Calculated properties

- Mg5Bi (P-62m), (10-10) surface, 4.8 Å film: r²SCAN (remark: doubtful) density of states within about 0.2 eV of the Fermi level 0.717 states/eV per atom
- PdGeS3, substitutional Au impurity at the Pd site (Au_Pd) in a sheet, site fraction 1/4: DFT-LDA (remark: doubtful) net spin moment of the cell 0.000 μB, largest spin moment on one atom 0.000 μB
- lanthanum ruthenium iron phosphide LaRuFeP2 (I-4m2): GGA-PBEsol volume 16.3 Å³ per atom
- cesium copper selenide CsCuSe4 (P212121), neutral Ar interstitial (Ar_i), 48-site supercell: r²SCAN largest shift of a host atom 0.483 Å
- Hf3S2SeTe3 (Cm), neutral Te vacancy (site 3 of 3), 27-atom cell, from the pure elements: optB88-vdW (remark: doubtful: it includes the strain energy of another functional's geometry) formation energy 3.03 eV
- intermetallic IrRhNi2Al4 (R-3m): GGA-PBEsol lowest optical phonon at the zone centre (negative if imaginary) 94.74 cm⁻¹
- BiFeO3 (bismuth ferrite) (R-3c): WC net magnetic moment 0.79 μB per atom [experiment: BiFeO3 (perovskite): saturation moment per atom 0.01 μB (in a saturating field, 5 K, weak ferromagnetism of canted antiferromagnet, epitaxial film, SQUID magnetometry)]
- MgZnS2 (Pmc21), (010) surface, 13.5 Å film: HSE ionization potential 6.75 eV
- zirconium tantalum carbide ZrTa2C (Cmmm), (100) face, d_slab = 9.6 Å: r²SCAN surface energy 2.28 J/m²
- intermetallic MgLaZnIn2(100) surface (I-4m2), d_slab = 4.5 Å: HSE calculated band gap 0.00 eV
- Sr2Cu2CoO2S2(100) surface (I4/mmm), d_slab = 7.6 Å: DFT-LDA work function 4.06 eV
- intermetallic Sr2CaAg2Al7 (C2/m): HSE12s density of states within about 0.4 eV of the Fermi level 0.349 states/eV per atom
- vacancy-ordered double perovskite cesium platinum iodide: r²SCAN calculated widest gap near the Fermi level 0.740 eV, calculated gap between filled and empty levels 0.740 eV [experiment: band gap 1.3 eV (powder, experimental gap)]
- intermetallic TiMoAl4 (Imma): HSE (remark: doubtful: it includes the strain energy of another functional's geometry) formation energy -0.35 eV per atom
- intermetallic PtPd3Bi8 (R-3), substitutional Ag impurity at the Bi site (Ag_Bi) (next to 1 Bi and 3 Pd), site fraction 1/16: MACE-MPA-0 (machine-learned potential) substitution energy 0.98 eV
- zirconium ruthenium silicide Zr3Ru2Si4 (C2/m): HSE (remark: doubtful: it includes the strain energy of another functional's geometry) formation energy -0.97 eV per atom